First-principles data

compound & symmetry & case & method & remark & theoretical bandgap energy [eV] & lab value \\
\hline
Er$_{2}$RhPd & P4/mmm, #123 & - & r2SCAN & 4f levels left out & 0.00 & - \\
Y$_{6}$Co$_{2}$In & Immm, #71 & - & r2SCAN & - & 0.00 & - \\
BaPtGa & P213 & - & r2SCAN & - & 0.00 & - \\
Hf$_{5}$Sn$_{2}$S$_{12}$ & C2/m, #12 & - & PBE & - & 0.77 & - \\
Ag2Ba7Sr2Se8 & R-3m & - & PBE & - & 0.00 & - \\
CsCuMgSe$_{2}$ & I-4m2, #119 & - & PBE & - & 1.35 & - \\
La$_{2}$Al$_{2}$I & P6$_{3}$/mmc, #194 & - & r2SCAN & - & 0.00 & - \\
MgZnGeSe4 & I-4 & start: r²SCAN & GW (G0W0@r2SCAN) & - & 3.39 & - \\
TlPbI$_{3}$ & Cmcm, #63 & - & HSE06 & - & 2.83 & band gap 2.25 eV (single crystal) \\
Li$_{2}$O$_{2}$ & Pnnm, #58 & - & HSE06 & - & 5.26 & Li2O2 (P63/mmc): optical gap 3.0 eV (powder, 295 K, UV/Vis diffuse reflectance) \\
PdTeCl & Pmmn, #59 & - & HSEsol & - & 1.07 & - \\
Sr$_{3}$Nb$_{2}$O$_{8}$ & R-3m, #166 & - & HSE06 & - & 5.82 & - \\
Cs$_{2}$HgZnF$_{6}$ & R-3m, #166 & - & DD-r2SCANH with spin-orbit coupling & - & 5.70 & - \\
CsRbPd & Pnma, #62 & - & HSE06 & - & 1.09 & - \\
CdCN$_{2}$ & R3, #146 & - & HSE06 & - & 2.96 & - \\
CuAu-ordered Ga$_{2}$SbAs & P-4m2, #115 & - & HSE06 & - & 0.66 & GaAs0.5Sb0.5 (alloy, F-43m): band gap 0.81 eV \\
NaMgAs & F-43m, #216 & - & HSE06 & - & 1.73 & - \\
Cu$_{2}$GaAlSe$_{4}$ & I-42m, #121 & - & HSE06 & - & 1.42 & CuAl0.5Ga0.5Se2 (alloy): band gap 2.21 eV (single crystal, 10 K, from A exciton series, wavelength-modulated reflectivity) \\
CsLaHfO$_{4}$ & Pnma, #62 & - & HSEsol & - & 4.86 & - \\
Lu3TaO4N2 & P1 & - & HSE06 & - & 4.44 & - \\
Tl$_{2}$Hg$_{3}$Se$_{3}$S & P-1, #2 & - & HSE06+D3 & - & 1.70 & - \\
ScTaPt2Sn2 & I-42d & - & r2SCAN & - & 1.30 & - \\
AlBO3 & R-3 & - & HSE06 & - & 7.22 & - \\
MgCu3H & Pm-3m & - & r2SCAN & - & 0.00 & - \\